With DFT (PBEsol), we obtain for La2O3 in #191 (+1% biaxial strain in the (0001) plane) a static k value of 21.5. Experimentally, unstrained La2O3 (P-3m1) has a static permittivity of 30 (approximate).
Calculations on chalcopyrite AgGaS2 in #122 (started as I-42d) with DFT (PBE) (remark: doubtful) yield a static k value of 10.5. As measured, it has a static permittivity of 8.41 (average over crystal directions).
With DFT (LDA), we obtain for wurtzite GaN in #186 a static k value of 10.0. When it is measured, the static permittivity is 9.9 (2H).
Calculations on Ga2AlPAs2 in Imm2 (+0.5% biaxial strain in the (001) plane) with DFT (PBE) (remark: doubtful) yield a static k value of 13.9.